Simulation summary

| Compound | Symmetry | Case | experiment | Functional | Remark | Result |
|---|---|---|---|---|---|---|
| C3 Pt2 Si3 Sn2 | P3m1 | - | - | DFT (r2SCAN) | - | density of states within about 0.2 eV of the Fermi level 0.260 states/eV per atom |
| Ge9 Pb1 | R3m | - | - | SCAN | - | density of states within about 0.2 eV of the Fermi level 0.080 states/eV per atom |
| delta-WN | P-6m2 | -2.25% biaxial strain in the (0001) plane | - | DFT (r2SCAN) | - | density of states within about 0.2 eV of the Fermi level 0.489 states/eV per atom; mean Fermi velocity 7.504 10⁵ m/s; energy relative to the unstrained cell 20.99 meV/atom; mean in-plane stress, positive in tension -16.13 GPa |
| Cd1 S2 Sn1 | P4mm | - | - | LDA (VWN) | doubtful | density of states within about 0.2 eV of the Fermi level 0.148 states/eV per atom |
| N1 Zr2 | P4_2/mnm | - | - | DFT-LDA | - | density of states within about 0.2 eV of the Fermi level 0.521 states/eV per atom |
| Co1 Cu1 Ge2 Mn2 | P-6m2 | - | - | DFT (PBE) | - | density of states within about 0.2 eV of the Fermi level 0.691 states/eV per atom; spin polarisation near the Fermi level -15.51 %; largest spin moment on one atom 2.614 μB |
| Hg3 S2 Se1 | P-3m1 | - | - | DFT (PBEsol) | - | density of states within about 0.2 eV of the Fermi level 0.427 states/eV per atom |
| Hf1 N2 W1 | P-6m2 | - | - | DFT (PBE) | - | density of states within about 0.2 eV of the Fermi level 0.165 states/eV per atom; mean Fermi velocity 2.613 10⁵ m/s |
| rock-salt YBi | - | - | - | revPBE | - | density of states within about 0.2 eV of the Fermi level 0.149 states/eV per atom |
| As1 In3 N1 P1 | P3m1 | (0001) biaxial strain, ε = +3% | - | r2SCAN+D3(BJ) | - | density of states within about 0.2 eV of the Fermi level 0.080 states/eV per atom |
| Fe2 Ge2 Mn1 Pt1 | P3m1 | constrained to the MnFe2NiGe2 lattice | - | DFT (PBEsol) | - | density of states within about 0.2 eV of the Fermi level 0.485 states/eV per atom; spin polarisation near the Fermi level 69.67 %; largest spin moment on one atom 2.846 μB |
| S1 Se1 Sn1 Zn1 | P4/mmm | - | - | DFT (r2SCAN) | - | density of states within about 0.2 eV of the Fermi level 0.205 states/eV per atom; mean Fermi velocity 8.710 10⁵ m/s |
| K1 La1 O6 Ta2 | P4/mmm | constrained to the KLaV2O6 lattice | - | DFT (r2SCAN) | - | density of states within about 0.2 eV of the Fermi level 0.247 states/eV per atom |
| Fe3ZnC | Pm-3m | - | - | DFT (PBEsol) | - | density of states within about 0.2 eV of the Fermi level 0.696 states/eV per atom; spin polarisation near the Fermi level -71.19 %; shear modulus (Hill average) 117.2 GPa; Young's modulus (Hill average) 302.6 GPa; elastic constant C44 90.97 GPa; largest spin moment on one atom 1.426 μB |
| Al1 Cu1 Ir1 | C2/m | at a pressure of 8 GPa | - | DFT (r2SCAN) | - | density of states within about 0.2 eV of the Fermi level 0.475 states/eV per atom |
| Sr2RuNbO6 | P4/mmm | -1.5% biaxial strain in the (001) plane | - | DFT (PBE) | doubtful | density of states within about 0.2 eV of the Fermi level 0.254 states/eV per atom; spin polarisation near the Fermi level -34.77 %; largest spin moment on one atom 0.807 μB |
| ReWSe4 | - | sheet | - | DFT-LDA | - | density of states within about 0.2 eV of the Fermi level 0.229 states/eV per atom |
| Au1 Ge2 Sc2 Zn1 | Pmm2 | - | - | DFT (PBE) | - | density of states within about 0.2 eV of the Fermi level 0.443 states/eV per atom |
| Ag3Zn3Sn2 | Pm | - | - | DFT (PBEsol) | - | density of states within about 0.2 eV of the Fermi level 0.292 states/eV per atom |
| Nb1 Re1 S2 Se2 | R3m | (0001) biaxial strain, ε = +3% | - | PBE+D3(BJ) | doubtful: the average over energy may be far from the value at the Fermi level itself, and can even change the other way | density of states within about 0.2 eV of the Fermi level 0.656 states/eV per atom |
| PdNi | P-6m2 | +2.25% biaxial strain in the (10-10) plane, other dimensions held | - | DFT (PBEsol) | - | density of states within about 0.2 eV of the Fermi level 2.035 states/eV per atom; mean Fermi velocity 2.105 10⁵ m/s; spin polarisation near the Fermi level -81.94 %; largest spin moment on one atom 0.874 μB; energy relative to the unstrained cell 17.28 meV/atom; mean in-plane stress, positive in tension 9.131 GPa |
| bcc Ni | - | - | Ni (Fm-3m): ordered moment 0.62 μB (for Ni, neutron scattering) | DFT (PBEsol) | - | density of states within about 0.2 eV of the Fermi level 1.721 states/eV per atom; mean Fermi velocity 2.642 10⁵ m/s; spin polarisation near the Fermi level -55.93 %; largest spin moment on one atom 0.538 μB; energy relative to the fcc structure 104.2 meV/atom |
| PdCu5Sn2 | Pmm2 | - | - | rSCAN | - | density of states within about 0.2 eV of the Fermi level 0.293 states/eV per atom |
| ordered Zr0.5Ti0.5SSe | P-3m1 | - | - | DFT-LDA | doubtful | density of states within about 0.2 eV of the Fermi level 0.251 states/eV per atom |
| Ca1 Mn1 N2 | P6_3/mmc | biaxially strained by +1.5% in the (11-20) plane, cell otherwise fixed | - | DFT (PBE) | doubtful | density of states within about 0.2 eV of the Fermi level 0.100 states/eV per atom; spin polarisation near the Fermi level 27.90 % |
| Hf1 O4 V1 | I-4m2 | constrained to the TiVO4 lattice | - | DFT (PBEsol) | - | density of states within about 0.2 eV of the Fermi level 0.452 states/eV per atom; spin polarisation near the Fermi level 86.30 %; largest spin moment on one atom 0.833 μB |
| Mn1 Nb1 Pb2 Si2 | C2/m | - | - | SCAN | - | density of states within about 0.2 eV of the Fermi level 0.494 states/eV per atom; spin polarisation near the Fermi level -22.49 %; largest spin moment on one atom 3.940 μB |
| Pb1 S2 Se2 Zr1 | - | 2D sheet | - | DFT (PBEsol) | - | density of states within about 0.2 eV of the Fermi level 0.229 states/eV per atom |
| C1 Hf1 N2 Ti2 | Imm2 | uniaxially strained by -0.5% along [100] | - | DFT (PBE) | - | density of states within about 0.2 eV of the Fermi level 0.361 states/eV per atom |
| Al1 Sb1 | P6_3/mmc | - | - | DFT (PBE) | - | density of states within about 0.2 eV of the Fermi level 0.366 states/eV per atom; mean Fermi velocity 8.469 10⁵ m/s |
| Pt4GeSi3 | Pm | -0.5% uniaxial strain along [010] | - | DFT (PBEsol) | - | density of states within about 0.2 eV of the Fermi level 0.232 states/eV per atom; energy relative to the unstrained cell 0.118 meV/atom; uniaxial stress, positive in tension -0.640 GPa |
| Hf2 V1 | P-3m1 | at a pressure of 1 GPa | - | DFT (r2SCAN) | - | density of states within about 0.2 eV of the Fermi level 0.878 states/eV per atom |